Computed values

Task: estimate the rev-vdW-DF2 result for ordered MoSe0.5Te1.5 [P-6m2] (remark: doubtful).
Answer: c lattice constant 27.82 angstrom

Task: estimate the PBE result for chalcopyrite AgAlSe2 [I-42d] (-4.5% biaxial strain in the (100) plane).
Answer: c lattice constant 10.62 angstrom, volumetric mass density 4.992 g/cc, nearest-neighbor distance averaged over all atoms 2.464 angstrom, shortest Ag–neighbor distance in the first coordination shell 2.652 angstrom, largest Ag–ligand distance in the first coordination shell 2.666 angstrom and strain along the (100) plane normal 5.676 %
In experiments on unstrained AgAlSe2 (chalcopyrite, I-42d), a = 5.968, c = 10.77 Å (298 K) and the density is 5.07 g/cm³ (X-ray).

Task: estimate the r2SCAN result for cristobalite-type BPO4 [I-4] (+0.5% uniaxial strain along [100]).
Answer: c lattice constant 6.649 angstrom, volumetric mass density 2.767 g/cc, nearest-neighbor distance averaged over all atoms 1.474 angstrom and average lateral strain -0.002 %
Measurements on unstrained BPO4 (I-4) find a density of 2.81 g/cm³. Measurements on unstrained BPO4 (tetragonal, I-4) find a = 4.342, c = 6.645 Å.

Q: What does PBEsol give for ordered Ge0.5Si0.5O2 [P-42_1m] (+1.2% biaxial strain in the (100) plane)?
A: The c lattice constant is 5.663 angstrom, the volumetric mass density is 5.180 g/cc, the nearest-neighbor distance averaged over all atoms is 1.812 angstrom, the shortest Si–neighbor distance in the first coordination shell is 1.795 angstrom, the largest Si–ligand distance in the first coordination shell is 1.845 angstrom and the strain along the (100) plane normal is -1.225 %.

Q: What does PBEsol give for NiAs-type PtPb (+1% biaxial strain in the (10-10) plane)?
A: The c lattice constant is 5.520 angstrom, the volumetric mass density is 15.21 g/cc, the nearest-neighbor distance averaged over all atoms is 2.795 angstrom, the shortest Pt–neighbor distance in the first coordination shell is 2.760 angstrom, the largest Pt–ligand distance in the first coordination shell is 2.837 angstrom and the strain along the (10-10) plane normal is -1.261 %.
In the lab, unstrained PtPb (P63/mmc) shows a = 4.26, c = 5.47 Å (powder X-ray diffraction).

Q: What does PBEsol give for Mo6SnS8 [R-3] (+0.8% biaxial strain in the (10-10) plane)?
A: The c lattice constant is 11.43 angstrom, the volumetric mass density is 5.831 g/cc, the nearest-neighbor distance averaged over all atoms is 2.422 angstrom, the shortest Mo–neighbor distance in the first coordination shell is 2.379 angstrom, the largest Mo–ligand distance in the first coordination shell is 2.757 angstrom and the strain along the (10-10) plane normal is -0.911 %.
When unstrained Mo6SnS8 (R-3) is measured, a = 9.181, c = 11.363 Å (diffraction).

Task: estimate the PBEsol result for tetragonal BaCu2S2 (-2% uniaxial strain along [100]).
Answer: c lattice constant 12.51 angstrom, volumetric mass density 6.028 g/cc, nearest-neighbor distance averaged over all atoms 2.522 angstrom, shortest S–neighbor distance in the first coordination shell 2.352 angstrom, largest S–ligand distance in the first coordination shell 2.369 angstrom and average lateral strain 0.483 %
As measured, BaCu2S2 (I4/mmm) has a = 3.907, c = 12.648 Å (film, grazing-incidence X-ray diffraction).

Task: estimate the r2SCAN result for ThSbTe [P4/nmm] (+1% biaxial strain in the (100) plane).
Answer: c lattice constant 9.268 angstrom, volumetric mass density 8.715 g/cc, nearest-neighbor distance averaged over all atoms 3.245 angstrom, shortest Te–neighbor distance in the first coordination shell 3.304 angstrom, largest Te–ligand distance in the first coordination shell 3.406 angstrom and strain along the (100) plane normal -1.006 %

Task: estimate the PBEsol result for SrMg2CO [P3m1] (-2.4% biaxial strain in the (10-10) plane).
Answer: c lattice constant 6.251 angstrom, volumetric mass density 3.644 g/cc, nearest-neighbor distance averaged over all atoms 2.286 angstrom, shortest Mg–neighbor distance in the first coordination shell 2.197 angstrom and strain along the (10-10) plane normal 1.530 %

Q: What does PBE give for ordered CoGa0.5Al0.5 [P4/mmm] (-0.8% biaxial strain in the (100) plane)?
A: The c lattice constant is 5.672 angstrom, the volumetric mass density is 7.611 g/cc, the nearest-neighbor distance averaged over all atoms is 2.477 angstrom, the shortest Co–neighbor distance in the first coordination shell is 2.476 angstrom, the largest Co–ligand distance in the first coordination shell is 2.480 angstrom and the strain along the (100) plane normal is 1.061 %.

Task: estimate the PBE+D3(BJ) result for cinnabar (HgS) [P3_221] (-2.25% biaxial strain in the (10-10) plane).
Answer: c lattice constant 9.297 angstrom, volumetric mass density 8.318 g/cc, nearest-neighbor distance averaged over all atoms 2.411 angstrom, shortest S–neighbor distance in the first coordination shell 2.407 angstrom, largest S–ligand distance in the first coordination shell 2.416 angstrom and strain along the (10-10) plane normal 2.060 %
Experimentally, unstrained HgS (cinnabar, P3121) has a = 4.15, c = 9.5 Å and a density of 8.1 g/cm³.

Task: estimate the PBE result for Sr3TiMoO7 [I4mm] (+2% biaxial strain in the (100) plane).
Answer: c lattice constant 21.19 angstrom, volumetric mass density 5.194 g/cc, nearest-neighbor distance averaged over all atoms 2.148 angstrom, shortest O–neighbor distance in the first coordination shell 1.948 angstrom, largest O–ligand distance in the first coordination shell 2.117 angstrom and strain along the (100) plane normal -1.066 %

Q: What does LDA give for HfZr4CN4 [R-3m] (+3% biaxial strain in the (11-20) plane)?
A: The c lattice constant is 40.53 angstrom, the volumetric mass density is 8.319 g/cc, the nearest-neighbor distance averaged over all atoms is 2.270 angstrom, the shortest Zr–neighbor distance in the first coordination shell is 2.272 angstrom, the largest Zr–ligand distance in the first coordination shell is 2.385 angstrom and the strain along the (11-20) plane normal is -1.835 %.

Q: What does PBEsol give for KPtS6I [P312] (-0.75% biaxial strain in the (10-10) plane)?
A: The c lattice constant is 7.340 angstrom, the volumetric mass density is 3.835 g/cc, the nearest-neighbor distance averaged over all atoms is 2.452 angstrom, the shortest Pt–neighbor distance in the first coordination shell is 2.343 angstrom, the largest Pt–ligand distance in the first coordination shell is 2.346 angstrom and the strain along the (10-10) plane normal is 0.631 %.

Task: estimate the PBEsol result for Mn4HgPb [P-6m2] (+1.2% biaxial strain in the (10-10) plane).
Answer: c lattice constant 5.525 angstrom, volumetric mass density 10.50 g/cc, nearest-neighbor distance averaged over all atoms 2.630 angstrom, shortest Hg–neighbor distance in the first coordination shell 2.624 angstrom, largest Hg–ligand distance in the first coordination shell 2.953 angstrom and strain along the (10-10) plane normal -0.867 %

Task: estimate the LDA result for ZrO2 [P42/nmc] (remark: doubtful).
Answer: c lattice constant 5.115 angstrom
Experiment gives it a = 3.578, c = 5.162 Å (tetragonal).

Q: What does PBEsol give for HfTi2Nb2N5 [R-3m] (-1.2% uniaxial strain along [11-20])?
A: The c lattice constant is 37.83 angstrom, the volumetric mass density is 8.673 g/cc, the nearest-neighbor distance averaged over all atoms is 2.142 angstrom, the shortest Hf–neighbor distance in the first coordination shell is 2.203 angstrom, the largest Hf–ligand distance in the first coordination shell is 2.211 angstrom and the average lateral strain is 0.319 %.

Task: estimate the PBE result for ordered Mg0.5Zn0.5O [P4/mmm] (-2.25% biaxial strain in the (100) plane).
Answer: c lattice constant 4.193 angstrom, volumetric mass density 5.250 g/cc, nearest-neighbor distance averaged over all atoms 2.097 angstrom, shortest Zn–neighbor distance in the first coordination shell 2.097 angstrom, largest Zn–ligand distance in the first coordination shell 2.143 angstrom and strain along the (100) plane normal 1.571 %

Q: What does PBE give for Fe [I4/mmm] (+1.6% uniaxial strain along [100])?
A: The c lattice constant is 3.656 angstrom, the volumetric mass density is 8.535 g/cc, the nearest-neighbor distance averaged over all atoms is 2.420 angstrom, the shortest Fe–neighbor distance in the first coordination shell is 2.420 angstrom, the largest Fe–ligand distance in the first coordination shell is 2.513 angstrom and the average lateral strain is -0.264 %.
In the lab, unstrained Fe (bc cubic, Im-3m) shows a density of 7.86 g/cm³ (293 K).

Q: What does PBE give for hexagonal LiO (+0.8% uniaxial strain along [11-20])?
A: The c lattice constant is 7.677 angstrom, the volumetric mass density is 2.285 g/cc, the nearest-neighbor distance averaged over all atoms is 1.806 angstrom, the shortest O–neighbor distance in the first coordination shell is 1.549 angstrom, the largest O–ligand distance in the first coordination shell is 1.549 angstrom and the average lateral strain is -0.155 %.
When unstrained LiO (hexagonal, P63/mmc) is measured, the density is 2.31 g/cm³ (298 K). When unstrained LiO (P63/mmc) is measured, a = 3.183, c = 7.726 Å (diffraction).

Task: estimate the r2SCAN result for zircon-type LaVO4 (+3% biaxial strain in the (100) plane).
Answer: c lattice constant 6.746 angstrom, volumetric mass density 4.434 g/cc, nearest-neighbor distance averaged over all atoms 1.843 angstrom, shortest La–neighbor distance in the first coordination shell 2.429 angstrom, largest La–ligand distance in the first coordination shell 2.637 angstrom and strain along the (100) plane normal -1.713 %
Measurements on unstrained LaVO4 (I41/amd) find a = 7.458, c = 6.542 Å (X-ray diffraction).

Task: estimate the PBEsol result for AgPb3 [I4/mmm] (-0.75% biaxial strain in the (100) plane).
Answer: c lattice constant 9.460 angstrom, volumetric mass density 11.41 g/cc, nearest-neighbor distance averaged over all atoms 3.319 angstrom, shortest Ag–neighbor distance in the first coordination shell 3.311 angstrom, largest Ag–ligand distance in the first coordination shell 3.383 angstrom and strain along the (100) plane normal 1.279 %

Q: What does PBE give for Zr6CN5 [P-3m1] (remark: doubtful)?
A: The c lattice constant is 15.98 angstrom.

Task: estimate the PBE result for rhombohedral Sb [R-3m] (+1.2% uniaxial strain along [0001]) (remark: doubtful).
Answer: c lattice constant 11.59 angstrom
In experiments on unstrained Sb (trigonal, R-3m), a = 4.307, c = 11.273 Å.